When HgS (F-43m) is measured, the optical gap is 0.54 eV (film, absorption edge from transmission and reflection). At the PBEsol+D3(BJ) level, β-HgS (110) (film thickness 16.7 Å) shows a calculated band gap of 0.45 eV.

According to DFT-PBE, S replacing Cl (site 2 of 2) in ordered KCl₀.₆Br₀.₄ [C2/m] (with 16.7% sulfur) (remark: doubtful) has a maximum local spin moment of 0.503 μB.